First-principles data

| Compound | Symmetry | System | Theory | Result | expt. |
|---|---|---|---|---|---|
| hexagonal InGaO3 | P63/mmc | - | HSE06 | calculated lowest direct band-gap energy E_dir 3.519 eV | InGaO3 (β-Ga2O3 type, C2/m): band gap 3.3 eV (approximate) |
| triclinic CdGaAlSSe3 | P1 | - | HSE06 | calculated lowest direct band-gap energy E_dir 2.949 eV | - |
| tetragonal ordered In0.4Al0.6As | I-4m2 | in the unit cell of Ga2Al3As5 | LDA | calculated lowest direct band-gap energy E_dir 1.135 eV | - |
| wurtzite mercury(II) telluride | - | - | CAM-B3LYP | calculated lowest direct band-gap energy E_dir 2.078 eV | HgTe (F-43m): band gap 0.0 eV (300 K) |
| tetragonal palladous oxide | - | uniaxial strain ε = +3% along [001] | HSE06 | calculated lowest direct band-gap energy E_dir 0.827 eV; strain energy per atom 8.832 meV per atom; uniaxial normal stress (compression negative) 7.553 GPa | unstrained PdO (P42/mmc): band gap 1.0 eV |
| Ca2PbBr6 | C2/m | +2.4% biaxial strain in the (001) plane, other dimensions held | GW (G₀W₀@PBE) | calculated lowest direct band-gap energy E_dir 5.046 eV | - |
| orthorhombic BaZnTe2O7 | Ama2 | - | HSE06 | calculated lowest direct band-gap energy E_dir 3.746 eV | - |
| tetragonal K2AgSbO4 | I-4 | in the unit cell of K2NaSbO4 | r2SCAN | calculated lowest direct band-gap energy E_dir 1.273 eV | - |
| zinc-blende CdTe | F-43m | +3% shear strain between [001] and [110] | MN15 | calculated lowest direct band-gap energy E_dir 2.331 eV; strain energy per atom 1.723 meV per atom; shear component of the stress tensor 0.541 GPa | unstrained CdTe (zinc blende, F-43m): band gap 1.5 eV |
| cubic BaCaAgBi | F-43m | - | HSE06 | calculated lowest direct band-gap energy E_dir 0.620 eV | - |
| hexagonal dilithium peroxide | P-62m | under 3 GPa pressure | M11 | calculated lowest direct band-gap energy E_dir 11.07 eV | LiO (P63/mmc) at ambient pressure: optical gap 3.0 eV (powder, 295 K, UV/Vis diffuse reflectance) |
| trigonal RbLaSnBr6 | P312 | biaxial ε∥ = -1%, (11-20) plane | sX-LDA | calculated lowest direct band-gap energy E_dir 3.918 eV | - |
| orthorhombic Ga3As2Sb | Cmc21 | - | HSE03 | calculated lowest direct band-gap energy E_dir 0.682 eV | - |
| rhombohedral Sc2CF2 | R-3m | biaxial ε∥ = +2.25%, (0001) plane | r2SCAN+D3(BJ) | calculated lowest direct band-gap energy E_dir 1.811 eV | - |
| monoclinic ordered Sc0.6In0.4N | C2/m | - | evGW0@r2SCAN | calculated lowest direct band-gap energy E_dir 2.754 eV | - |
| Cd2ZnS3 | Imm2 | - | HSE06@PBE | calculated lowest direct band-gap energy E_dir 2.321 eV | - |